Simulation summary

According to DFT-PBEsol, Zr2As3Se (space group P4mm) has a length of lattice vector a of 3.763 angstrom and a cell length c of 8.012 angstrom.
According to DFT-r2SCAN, S substituting for Br in rock-salt RbBr (space group Fm-3m) (12.5% S) has a length of lattice vector a of 6.913 angstrom, a mean dopant–neighbour distance over the 6 closest atoms of 3.441 angstrom and a relative change in volume per atom of -0.605 %.
According to DFT (LDA), Li2LuCl5 (space group I4/m) has a length of lattice vector a of 8.073 angstrom, a cell length c of 5.250 angstrom, a density ρ of 3.553 g cm⁻³, a mean NN distance of 2.359 angstrom and a shortest interatomic contact of 2.285 angstrom.
According to DFT-PBE, niobium monoxide (space group Pm-3m) has a length of lattice vector a of 4.234 angstrom. In the lab, it shows a = 4.211 Å (298 K, stoichiometric NbO1.000).
At the DFT-PBEsol level, Cl incorporated on the N sublattice (site 2 of 2) in Ti4AlN3 (space group P6_3/mmc) (16.7% Cl-doped) shows a length of lattice vector a of 2.985 angstrom, a cell length c of 24.58 angstrom, a mean dopant–neighbour distance over the 6 closest atoms of 2.657 angstrom and a relative change in volume per atom of 7.278 %.
According to DFT-r2SCAN, TaVO5 (space group P2_1/m) has a length of lattice vector a of 3.930 angstrom, a unit cell dimension b of 3.714 angstrom, a cell length c of 12.36 angstrom and a lattice angle β of the conventional cell of 90.15 degrees.
According to DFT (LDA), N incorporated on the O sublattice (next to 2 Si and 1 Sn) in SnSi3O8 (space group Cmmm) (6.25% N-doped) has a length of lattice vector a of 6.002 angstrom, a unit cell dimension b of 6.188 angstrom, a cell length c of 5.648 angstrom, a mean dopant–neighbour distance over the 3 closest atoms of 1.853 angstrom and a relative change in volume per atom of 0.918 %.
According to DFT-r2SCAN, aluminum tantalate (space group C2/m) has a length of lattice vector a of 12.14 angstrom, a unit cell dimension b of 3.781 angstrom and a cell length c of 6.463 angstrom. Experimentally, it has a = 12.135, b = 3.776, c = 6.449 Å (database entry for the structure in Z. Anorg. Allg. Chem. 596, on the paper's own axes).